{"formula": "silicon carbide", "sg": "#44", "xc": "SevenNet-0 (machine-learned potential)", "B_0 [GPa]": 148, "measured": "SiC (phase not stated): bulk modulus = 214 GPa (ceramic, armour-grade tile, density 3.155 g/cm3, ultrasonic)"}
{"formula": "intermetallic SrCo₉Sn₂", "sg": "#127", "xc": "PBE", "maximum local spin moment [μ_B]": 1.540}
{"formula": "HgZn3Se4", "sg": "P3m1", "xc": "PBEsol", "elastic modulus C33 [GPa]": 115.6, "elastic modulus C44 [GPa]": 19.35, "Hill-averaged Poisson ratio": 0.331, "polycrystalline P-wave velocity [km s⁻¹]": 3.825, "transverse elastic wave velocity in the polycrystal [km s⁻¹]": 1.924, "elastic Debye temperature θ_D [K]": 222.9}
{"formula": "ordered GeS₀.₂₅Se₀.₇₅", "sg": "#6", "case": "(001) in-plane biaxial strain of -0.5%", "xc": "rev-vdW-DF2", "remark": "doubtful", "direction-averaged hole mass m_h (harmonic mean) [m₀]": 0.467}
{"formula": "intermetallic Mg₂Ag₃Zn", "sg": "#166", "case": "fixed Mg₂Cu₃Zn cell", "xc": "PBEsol", "electronic DOS in a window of about ±0.2 eV centered on the Fermi energy [states/eV per atom]": 0.351}
{"formula": "MnCl2", "sg": "C2/m", "xc": "rev-vdW-DF2", "calculated electronic band gap [eV]": 1.7}
{"formula": "PtNi2", "sg": "Immm", "xc": "PBE", "crystal density [g cm⁻³]": 13.71, "mean nearest-neighbor separation [Å]": 2.575, "cell parameter a [Å]": 2.667, "lattice parameter b [Å]": 3.617, "c [Å]": 7.845, "average Pt-site bond length (12 nearest neighbors) [Å]": 2.619}
{"formula": "O13 Pb4 Sb2 Zr2", "sg": "#44", "case": "uniaxial [100] strain of -3.6%, laterally clamped", "xc": "r2SCAN", "mean nearest-neighbor separation [Å]": 2.066, "shortest O nearest-neighbour distance [Å]": 1.953, "longest O–neighbour distance in the first coordination sphere [Å]": 2.314}
{"formula": "C15 Laves phase BaPd2", "sg": "Fd-3m", "xc": "PBEsol", "B_0 [GPa]": 90}
{"formula": "InGaAl2S6", "sg": "P-3m1", "xc": "r2SCAN", "remark": "doubtful: it includes the strain energy of another functional's geometry", "formation enthalpy [eV per atom]": -0.9}
{"formula": "B3 Ga1 N2 P2", "sg": "#8", "xc": "HSE06@PBE", "calculated min. direct gap [eV]": 1.306}
{"formula": "cesium bismuth oxide (CsBiO₂)", "sg": "#166", "xc": "PBE+D3(BJ)", "average volume per atom [Å³/atom]": 21}
{"formula": "Mo1 S2 Se2 W1", "sg": "#156", "case": "(0001) in-plane biaxial strain of -1.2%", "xc": "GLLB-SC", "calculated electronic band gap [eV]": 0.3, "measured": "Mo1 S2 Se2 W1 (alloy, P63/mmc): optical gap = 1.74 eV (nanostructure, UV-Vis absorbance)"}
{"formula": "lithium potassium molybdate", "sg": "#8", "xc": "PBEsol", "cell parameter a [Å]": 12.14, "lattice parameter b [Å]": 5.888, "c [Å]": 6.960, "crystal density [g cm⁻³]": 2.913, "mean nearest-neighbor separation [Å]": 1.904, "conventional unit cell angle β [deg]": 109.2}
{"formula": "intermetallic TiTaNb₂Ru₄", "sg": "#38", "xc": "PBEsol", "average volume per atom [Å³/atom]": 15}
{"formula": "ordered Zr₀.₅Ti₀.₅Si", "sg": "#59", "case": "fixed ZrTiGe₂ cell", "xc": "PBE", "electronic DOS in a window of about ±0.2 eV centered on the Fermi energy [states/eV per atom]": 0.441}
{"formula": "Rb2PtC2", "sg": "P-3m1", "xc": "PBE", "average electron effective mass [m₀]": 0.30}
{"formula": "Se2 Sn1 Te1 Zn2", "sg": "#139", "xc": "PET-OMat-S (machine-learned potential)", "remark": "without LO-TO splitting", "highest Γ-point phonon frequency [cm⁻¹]": 191}
{"formula": "lithium magnesium antimonide (LiMgSb)", "sg": "#129", "xc": "r2SCAN", "remark": "without LO-TO splitting", "highest Γ-point phonon frequency [cm⁻¹]": 360}
{"formula": "intermetallic LaNi₄Cu", "sg": "#187", "xc": "PBEsol", "electronic DOS in a window of about ±0.2 eV centered on the Fermi energy [states/eV per atom]": 0.951, "near-E_F spin polarization [%]": -28.52, "maximum local spin moment [μ_B]": 0.155}
{"formula": "barium zirconium lead oxide (Ba₂ZrPbO₆)", "sg": "#123", "xc": "PBEsol", "remark": "doubtful", "direction-averaged hole mass m_h (harmonic mean) [m₀]": 1.174}
{"formula": "Hf2Co21B6", "sg": "Fm-3m", "xc": "PBE", "maximum local spin moment [μ_B]": 1.630}
{"formula": "mercury aluminum gallium sulfide (HgAlGaS₄)", "sg": "#3", "case": "sheared by +3% between the [010] and [100] axes", "xc": "PBEsol", "average electron effective mass [m₀]": 0.21}
{"formula": "Ta2O5", "sg": "Cmmm", "case": "-1.2% biaxial strain in the (010) plane", "xc": "PBEsol", "calculated min. direct gap [eV]": 2.796, "measured": "unstrained Ta2O5 (Amm2): band gap = 4.0 eV (powder, diffuse reflectance)"}
{"formula": "scandium indium nitride (Sc₆InN₇)", "sg": "#71", "case": "at a pressure of 6 GPa", "xc": "LDA", "longest N–neighbour distance in the first coordination sphere [Å]": 2.280, "volumetric strain [%]": -2.524}
{"formula": "Li1 Na1 Nb1 O6 Ta1", "sg": "#5", "case": "-1.5% [001] uniaxial strain", "xc": "PET-OMAD-S (machine-learned potential)", "average volume per atom [Å³/atom]": 13}
{"formula": "chromium tungsten boride (CrWB₂)", "sg": "#38", "case": "(100) in-plane biaxial strain of -1.2%", "xc": "PET-OMat-S (machine-learned potential)", "strain energy per atom [meV per atom]": 4.777, "mean in-plane stress σ_∥ (positive = tensile) [GPa]": -6.709}
{"formula": "BN", "sg": "Fmm2", "case": "+3% biaxial strain in the (010) plane", "xc": "GW (G0W0@PBE)", "calculated min. direct gap [eV]": 5.899, "measured": "BN (hexagonal layered, P63/mmc): smallest direct gap = 6.36 eV (film, 300 K, photocurrent excitation spectroscopy)"}
{"formula": "hafnium cobalt phosphide (Hf₂CoP₂)", "sg": "#194", "xc": "PBE", "cell parameter a [Å]": 3.799, "c [Å]": 12.49}
{"formula": "lanthanum copper sulfide (LaCuS₂)", "sg": "#14", "case": "-2% [010] uniaxial strain", "xc": "PBEsol", "average volume per atom [Å³/atom]": 20, "measured": "unstrained LaCuS2 (P21/c): volume = 20.86 Å³/atom (diffraction)"}
{"formula": "CaSrTi2O6", "sg": "Pmm2", "case": "+0.75% uniaxial strain along [100]", "xc": "PBE", "average volume per atom [Å³/atom]": 12}
{"formula": "cadmium germanide (Cd₇Ge)", "sg": "#123", "case": "fixed Cd₇Sn cell", "xc": "RPBE", "calculated electronic band gap [eV]": 0.0}